Formula	Symmetry	System	measured	Functional	Remark	Calculated Eg [eV]
Ag2CdGeO4	Pmn21	-	-	DD-r2SCANH with spin-orbit coupling	-	1.9
CuDy₃GeSe₇	P6₃	-	-	HSE06 hybrid DFT	4f levels left out	2.0
HfCs₂Se₂S	Cmcm	-	-	HSE06 hybrid DFT	-	2.5
mercury(II) bromide iodide (HgIBr)	P4₂mc	-	HgIBr (alloy, Cmc21): band gap 2.7 eV (approximate absorption edge from UV-vis diffuse reflectance)	r2SCAN+D4	-	1.5
orthorhombic calcium zirconate	-	-	-	GW (G0W0 from r2SCAN)	-	6.3
Ho₂SeS₂	Immm	-	-	r2SCAN+rVV10	4f levels left out	2.1
HgSrO₂	R3̄m	-	-	DD-r2SCANH with spin-orbit coupling	-	5.2
Hg₃Li₅	R3̄m	-	-	r2SCAN+rVV10	-	0.0
manganese disulfide (MnS₂)	Pnnm	-	MnS2 (Pa-3): band gap 2.0 eV (approximate value quoted from Zhou et al.)	HSE06 hybrid DFT	-	1.0
CrO3	P3121	-	CrO3 (Ama2): optical gap 2.0 eV (crystalline)	HSE06 hybrid DFT	-	3.3
sodium magnesium fluoride (NaMgF₃)	R3c	-	-	r2SCAN meta-GGA	-	7.8
Sn₂NaSb₂	R3̄m	-	-	r2SCAN+rVV10	-	0.0
PdNa	R3̄m	-	-	r2SCAN meta-GGA	-	0.0
Ruddlesden-Popper ZrBa₂S₄	-	-	-	HSE06 hybrid DFT	-	1.4
RuAsP	Pmn2₁	-	RuAsP (phase not stated): optical gap 0.8 eV (298 K, approximate, sintered powder, diffuse reflectance)	DD-r2SCANH with spin-orbit coupling	-	0.8
Li₂NaSb	Fm3̄m	-	-	G0W0 with spin-orbit coupling	-	1.6
AgTcO4	Pmn21	-	-	DD-r2SCANH with spin-orbit coupling	-	3.6
Nb₂Hg₂O₆Se	I4̄2d	-	-	HSE06 hybrid DFT	-	3.2
Be₂Pd₂Ni	I4/mmm	-	-	DFT (PBE)	-	0.0
chalcopyrite silver gallium telluride	-	-	band gap 1.32 eV (chalcopyrite, 300 K)	HSE06 hybrid DFT	-	1.2
Cs2CaGeBr6	R-3	-	-	r2SCAN+rVV10	-	3.5
Zn₂TeO₃Cl₂	P2₁/c	-	-	HSE06 hybrid DFT	-	5.1
Bi₂GeTe₃	P4/mmm	-	-	HSE06 hybrid DFT	-	0.0
Mg5TaO3N3	C2/m	-	-	HSE06 hybrid DFT	-	2.8
Ni₃YH	P6₃/mmc	-	-	r2SCAN meta-GGA	-	0.0
Zn₂CaN₂	P3̄m1	-	band gap 1.9 eV (crystalline Zn2CaN2, powder, 300 K, optical absorption)	DD-RSH-CAM with spin-orbit coupling	-	2.1
MoPoTe	Pnma	start: r²SCAN	-	GW (G0W0 from r2SCAN)	-	1.0
Li₂GeTeO₆	R3	-	band gap 4.65 eV (powder, diffuse reflectance)	DD-r2SCANH with spin-orbit coupling	-	6.9
NbAsO₄	C2/c	-	-	r2SCAN meta-GGA	-	2.5
BaBr2F	C2/m	-	-	an optimally tuned hybrid with spin-orbit coupling	-	4.7
Hf₂ON₂	Ibca	-	-	HSE06 hybrid DFT	-	3.1
Nd2Ti2O7	P21	-	-	HSE06 hybrid DFT	4f levels left out	4.5